Calculated properties

crystal; symmetry; case; method; remark; result; lab value
tetragonal rutile VO₂; -; -; WC; doubtful: it includes the strain energy of another functional's geometry; E_form -2.4 eV per atom; formation enthalpy = -713 kJ/mol (tetragonal)
LiNbS3; R-3c; -; MACE-MPA-0 (machine-learned potential); -; softest optical mode frequency at q = 0 (negative if unstable) -142.7 1/cm; -
Ti4VCrC4; C2/m; -1.2% biaxial strain in the (001) plane; SevenNet-0 (machine-learned potential); -; volume 11 Å^3/atom; -
Ta₅Pt₃Si₈; Pm, monoclinic; +2.25% biaxial strain in the (001) plane; DFT (r2SCAN); -; "first-shell Si bond distance (max.) 3.150 Å; out-of-plane strain normal to (001) -2.311 %"; -
Cd₂MnB₂O₆; P-1, triclinic; -; PBE+U; -; largest local spin magnetic moment μ_spin 4.640 μ_B; -
ordered Ge₀.₇₅Si₀.₂₅; P3m1, trigonal; -4.5% biaxial strain in the (0001) plane, other dimensions held; GFN1-xTB (tight binding); -; calculated band gap 0.0 eV; -
diamond (C); -; -; HSE06@PBE; -; calculated band gap 5.2 eV; band gap = 5.4 eV (diamond, 300 K)
β-Ge₃N₄; P6₃/m, hexagonal; +1% biaxial strain in the (0001) plane; r2SCAN+D3(BJ); -; effective mass of electrons 0.25 m_0; -
InBN₂; P-6m2, hexagonal; -; DFT (PBE); -; volume 12 Å^3/atom; -
FeMg2TaO6; Fm-3m; -; MACE-MPA-0 (machine-learned potential); -; volume 12 Å^3/atom; -
hexagonal LaCl3; P63/m; -1.6% biaxial strain in the (0001) plane; DFT (PBE); -; out-of-plane strain normal to (0001) 1.420 %; -
ordered W₀.₇₅Mo₀.₂₅; P2/m, monoclinic; -2.4% biaxial strain in the (100) plane, other dimensions held; AM05; -; "mean density of states in a window of roughly ±0.2 eV centred on E_F 0.478 states/eV per atom; avg. Fermi velocity v_F 7.684 10⁵ m/s"; -
ordered MgGe₀.₅Si₀.₅N₂; P2₁, monoclinic; -0.5% biaxial strain in the (010) plane; PBE+D3; -; directionally averaged hole effective mass (harmonic mean) 1.610 m_0; -
SrTiO3; Imma; -1.5% uniaxial strain along [100]; DFT (PBEsol); -; "energy relative to the unstrained structure 2.550 meV atom⁻¹; applied uniaxial stress (σ > 0 for tension) -4.338 GPa"; -
ordered Al₀.₂₅Ga₀.₇₅P; P-43m, cubic; +3% biaxial strain in the (001) plane, other dimensions held; HSE06@PBE; -; calculated band gap 2.1 eV; -
Pt; -; -; DFT (PBEsol); -; "mean density of states in a window of roughly ±0.2 eV centred on E_F 1.791 states/eV per atom; avg. Fermi velocity v_F 4.251 10⁵ m/s; shear modulus (VRH average) 66.13 GPa; VRH Young's modulus 184.1 GPa; C11 350.7 GPa; C12 250.9 GPa"; shear modulus = 61.2 GPa (fcc), Young's modulus = 170 GPa (polycrystal, wire), C11 = 347 GPa (fcc), C12 = 250.7 GPa (single crystal, 300 K)
low cristobalite (SiO₂); -; at 6 GPa; r2SCAN+rVV10; -; effective mass of electrons 0.47 m_0; SiO2 (amorphous): electron mass = 0.5 m_e (film, tunnelling effective mass, thermally grown thin oxide, Fowler-Nordheim tunnelling)
NiPdPt₂Co₄O₈; C2/m, monoclinic; -; DFT (PBE); -; volume 10 Å^3/atom; -
ordered Sn₀.₂Si₀.₈C; R3m, rhombohedral; -; PET-OMat-S (machine-learned potential); -; C44 132.2 GPa; -
RuMoSi4; P4/mmm; -; SevenNet-0 (machine-learned potential); -; E_form -0.4 eV per atom; -
Sn₂GeSe₃; P-3m1, trigonal; +3% shear strain between [11-20] and [0001]; RPBE; -; calculated band gap 0.0 eV; -
β-GaSe; P63/mmc; +2.4% biaxial strain in the (0001) plane; PET-MAD-S 1.6+D3(BJ) (machine-learned potential); without LO-TO splitting; highest Γ-point phonon frequency 295 1/cm; unstrained GaSe (hexagonal layered (beta), P63/mmc): highest zone-centre phonon = 306.4 cm⁻¹ (single crystal, Raman scattering)
CuScSbCl; R3m, rhombohedral; -; vdW-DF; doubtful; mean density of states in a window of roughly ±0.2 eV centred on E_F 0.333 states/eV per atom; -
antiperovskite La₃InC; -; -; DFT (PBE); -; E_form -0.3 eV per atom; -